- KNa2AuSe2 (space group Pnnm): r2SCAN (remark: without LO-TO splitting) highest Γ-point phonon frequency 234 cm^-1
- ordered In0.8Ga0.2P0.2As0.8 (space group Imm2), -1.6% axial strain in the [010] direction: PET-OMat-S (machine-learned potential) (remark: without LO-TO splitting) highest Γ-point phonon frequency 302 cm^-1
- In2B2NSb3 (space group P3m1): PBEsol (remark: without LO-TO splitting) highest Γ-point phonon frequency 594 cm^-1
- ScZrGa4 (space group F-43m): HSE06 (remark: without LO-TO splitting) highest Γ-point phonon frequency 302 cm^-1
- Ag2ZnPbTe4 (space group I-42m), under 3 GPa: HSE06 (remark: without LO-TO splitting) highest Γ-point phonon frequency 198 cm^-1
- ordered Cd0.2Hg0.4Zn0.4Se (space group R3m): SevenNet-l3i5 (machine-learned potential) (remark: without LO-TO splitting) highest Γ-point phonon frequency 197 cm^-1
- Ac2SeSBr2 (space group P-4m2), biaxially strained by +0.5% in the (001) plane: r2SCAN+D3(BJ) (remark: without LO-TO splitting) highest Γ-point phonon frequency 216 cm^-1
- ordered Si0.5Ge0.5 (space group P3m1), under 1.5 GPa: HSE06 (remark: without LO-TO splitting) highest Γ-point phonon frequency 429 cm^-1; vs experimental value: Si0.5Ge0.5 (diamond-type random alloy, Fd-3m): highest zone-centre phonon = 490 cm⁻¹ (film, 300 K, Raman scattering)
- Nb2MoRu (space group Fm-3m): r2SCAN (remark: without LO-TO splitting) highest Γ-point phonon frequency 232 cm^-1
- AlB3N4 (space group P-4m2): PBEsol (remark: without LO-TO splitting) highest Γ-point phonon frequency 1159 cm^-1
- CaLaCu2As2 (space group P-3m1), in the unit cell of CaLaPd2As2: r2SCAN (remark: without LO-TO splitting) highest Γ-point phonon frequency 195 cm^-1
- YAlO2S (space group P4mm): HISS (remark: without LO-TO splitting) highest Γ-point phonon frequency 646 cm^-1
- CsKBr2 (space group R-3m), at 2 GPa: PET-MAD-S 1.6 (machine-learned potential) (remark: without LO-TO splitting) highest Γ-point phonon frequency 145 cm^-1
- K2MnCl5Br (space group I4mm): MACE-MPA-0 (machine-learned potential) (remark: without LO-TO splitting) highest Γ-point phonon frequency 320 cm^-1
- PSCl (space group P3m1): rev-vdW-DF2 (remark: without LO-TO splitting) highest Γ-point phonon frequency 431 cm^-1
- VPd2Au (space group P4/mmm): r2SCAN (remark: without LO-TO splitting) highest Γ-point phonon frequency 276 cm^-1
- ordered Cs0.75Rb0.25I (space group Cmmm): PET-OMat-S (machine-learned potential) (remark: without LO-TO splitting) highest Γ-point phonon frequency 65 cm^-1
- VW2 (space group I4/mmm), +1.5% shear strain between [001] and [110]: MACE-MPA-0 (machine-learned potential) (remark: without LO-TO splitting) highest Γ-point phonon frequency 282 cm^-1
- hexagonal NbB2, biaxially strained by -0.8% in the (10-10) plane: r2SCAN (remark: without LO-TO splitting) highest Γ-point phonon frequency 821 cm^-1
- ordered In0.5Ga0.5I3 (space group C2): optB88-vdW (remark: without LO-TO splitting) highest Γ-point phonon frequency 161 cm^-1
- SrCu2SiSe2Te2 (space group C2), in the unit cell of BaCu2SiSe2Te2: PET-MAD-S 1.6 (machine-learned potential) (remark: without LO-TO splitting) highest Γ-point phonon frequency 400 cm^-1
- B2 RuAl: optB88-vdW (remark: without LO-TO splitting) highest Γ-point phonon frequency 294 cm^-1
- Ag2Cu (space group I4/mmm): PBEsol (remark: without LO-TO splitting) highest Γ-point phonon frequency 195 cm^-1
- Ga2Te5 (space group I4/m): r2SCAN (remark: without LO-TO splitting) highest Γ-point phonon frequency 236 cm^-1
- ordered Ga0.4Sc0.4Al0.2N (space group R3m): PBEsol (remark: without LO-TO splitting) highest Γ-point phonon frequency 711 cm^-1
- Pb4Si3C (space group P3m1): PBEsol (remark: without LO-TO splitting) highest Γ-point phonon frequency 464 cm^-1
- ordered Sn0.125Ge0.75Si0.125 (space group P3m1): PBEsol (remark: without LO-TO splitting) highest Γ-point phonon frequency 359 cm^-1
- HfMoSn2S8 (space group C2/m), biaxially strained by +1.5% in the (010) plane: r2SCAN (remark: without LO-TO splitting) highest Γ-point phonon frequency 336 cm^-1
- In3BAl2Sb6 (space group Pmm2): PBEsol (remark: without LO-TO splitting) highest Γ-point phonon frequency 512 cm^-1
- Ga4N3Sb (space group P3m1), in the unit cell of Ga4N3As: r2SCAN (remark: without LO-TO splitting) highest Γ-point phonon frequency 682 cm^-1
- CdInAsS (space group R3m), in the unit cell of CdInPS: PBEsol (remark: without LO-TO splitting) highest Γ-point phonon frequency 296 cm^-1
- Pt3Pd3GeSi2 (space group P-62m): PET-OMAD-S (machine-learned potential) (remark: without LO-TO splitting) highest Γ-point phonon frequency 382 cm^-1